Simulation summary

Ca(BF4)2 (C2/m)
functional: HSE
calculated E_g: 10.3 eV

Dy3Co6Sn5 (No. 71)
functional: r²SCAN
remark: 4f levels left out
density of states at the Fermi level with spin-orbit coupling: 0.62 per eV per atom

Rb2Pd(NO2)2Cl2 (Cmce)
functional: r²SCAN
Cl 3p orbital occupancy per atom: 5.6
band center ε_3p − E_VBM of occupied Cl states: -2.72 eV
O 2p orbital occupancy per atom: 4.4
band center ε_2p − E_VBM of occupied O states: -4.46 eV

FeRh2Ir (No. 119)
functional: r²SCAN
mean Fe Bader volume: 9.6 Å3
mean Rh Bader volume: 14.1 Å3
mean Ir Bader volume: 16.4 Å3

In(NH3)3Cl3 (No. 2)
functional: r2SCAN+rVV10 shifted to the HSE06 gap
E_onset (direct absorption, α = 1/μm): 5.65 eV
calculated absorption threshold measured from the band-gap energy: 0.16 eV
E_onset (direct absorption, α = 10/μm): 6.30 eV
direct optical absorption coefficient α at λ = 589 nm: 0.00 per μm
η_max of an ideal 0.5 μm thick solar cell (direct transitions only): 0.0 %

C2H6N3O4PS (No. 9)
functional: r2SCAN+rVV10
minimum hydrogen–nitrogen bond distance d_min: 1.01 Å
minimum hydrogen–oxygen bond distance d_min: 1.02 Å
minimum carbon–hydrogen bond distance d_min: 1.09 Å
minimum carbon–nitrogen bond distance d_min: 1.29 Å
minimum phosphorus–oxygen bond distance d_min: 1.51 Å
minimum carbon–sulfur bond distance d_min: 1.74 Å

V6Mo5Co (No. 71)
functional: r²SCAN
Drude plasma frequency: 5.10 eV
Fermi velocity v_F (rms): 4.80 ×10⁵ m/s
bulk resistivity × electron mean free path: 9.86 ×10⁻¹⁶ Ω m²
lowest plasma frequency ω_p: 4.82 eV
maximum plasma energy ħω_p: 5.56 eV
ρ_0λ along the best axis: 8.75 ×10⁻¹⁶ Ω m²

PdCu2 (No. 139)
functional: r²SCAN
Drude plasma frequency: 6.70 eV
Fermi velocity v_F (rms): 9.10 ×10⁵ m/s
bulk resistivity × electron mean free path: 10.0 ×10⁻¹⁶ Ω m²
lowest plasma frequency ω_p: 6.42 eV
maximum plasma energy ħω_p: 7.23 eV
ρ_0λ along the best axis: 9.02 ×10⁻¹⁶ Ω m²

PrMgRh (No. 62)
functional: r²SCAN
modulus of rigidity: 27.3 GPa
Young's modulus of elasticity: 73.3 GPa
Poisson's ratio σ: 0.34
theoretical density: 6.70 g/cm^3
bulk modulus of elasticity: 76.8 GPa
universal anisotropy index A^U: 0.34

Sr2SnTe4 (No. 40)
functional: r2SCAN+rVV10
elastic constant C11: 40.8 GPa
elastic constant C12: 12.7 GPa
elastic constant C13: 22.2 GPa
elastic constant C22: 33.9 GPa
elastic constant C23: 15.4 GPa
elastic constant C33: 56.2 GPa

Y4Ir3Cu (P4/mmm)
functional: r²SCAN
spin contribution to the total magnetic moment with SOC: 0.55 μB per formula unit

ordered Sr2Ga0.5Al0.5 (No. 123)
functional: r²SCAN
width of the photon-energy range with hyperbolic dispersion: 0.00 eV
mean imaginary dielectric constant ε₂ due to interband transitions at wavelengths of 800 to 2500 nm: 30

ordered Sr0.25Ca0.75Se (No. 123)
functional: r2SCAN+rVV10
band gap pressure coefficient: -45.6 meV/GPa
calculated V(dE_g/dV): 2.36 eV
calculated hydrostatic deformation potential of the lowest direct gap (dE/d ln V): 2.36 eV
bulk modulus of elasticity: 51.7 GPa

Sc3Ag2In4 (No. 12)
functional: r²SCAN
minimum silver–indium bond distance d_min: 2.71 Å
minimum scandium–silver bond distance d_min: 3.15 Å
minimum scandium–indium bond distance d_min: 3.16 Å

BaZnGa2Si (No. 44)
functional: r²SCAN
imaginary part of the interband dielectric function at 3 eV: 19
imaginary part of the interband dielectric function at 5 eV: 6.6

YbIn3 (Pm-3m)
functional: r²SCAN
modulus of rigidity: 33.2 GPa
Young's modulus of elasticity: 82.1 GPa
Poisson's ratio σ: 0.24
theoretical density: 8.80 g/cm^3
bulk modulus of elasticity: 51.8 GPa
universal anisotropy index A^U: 0.10

Sr4BiSe2I (P2/m)
functional: r2SCAN+rVV10 shifted to the HSE06 gap
long-wavelength refractive index: 2.54
optical dielectric constant: 6.44
refractive index n (λ = 589 nm): 2.83
long-wavelength birefringence: 0.122
Δn at 589 nm: 0.292
E_onset (direct absorption, α = 1/μm): 0.72 eV

V6RuIr5 (No. 65)
functional: r²SCAN
modulus of rigidity: 115 GPa
Young's modulus of elasticity: 301 GPa
Poisson's ratio σ: 0.31
theoretical density: 13.8 g/cm^3
bulk modulus of elasticity: 269 GPa
universal anisotropy index A^U: 0.66

LaCoB5O10 (No. 14)
functional: r2SCAN+U
elastic constant C46: -0.5 GPa

Ba2FeRuO6 (No. 225)
functional: r2SCAN+U
largest magnetic moment from the spin density integrated over an atomic sphere: 3.94 Bohr magnetons

SiO2 (No. 33)
functional: r²SCAN
main component V_zz of the EFG tensor at Si: -0.27 ×10²¹ V/m²
η_Q(Si): 0.17

YCoP (No. 194)
functional: r²SCAN
imaginary part of the interband dielectric function at 0.5 eV: 44
imaginary part of the interband dielectric function at 0.75 eV: 47
imaginary part of the interband dielectric function at 1 eV: 24
imaginary part of the interband dielectric function at 1.25 eV: 20
imaginary part of the interband dielectric function at 1.5 eV: 20
imaginary part of the interband dielectric function at 2 eV: 10

Ba2MnTeO6 (No. 225)
functional: GW (G0W0 from r2SCAN)
calculated E_g^dir: 2.26 eV
calculated fundamental gap including spin–orbit effects: 2.27 eV
QP renormalization factor Z_VBM: 0.74
quasiparticle renormalization factor Z at the CBM: 0.81

PrAg2Si2 (No. 139)
functional: r²SCAN
atomic volume: 19 Å3/atom
expt.: volume 19.15 Å³/atom (diffraction)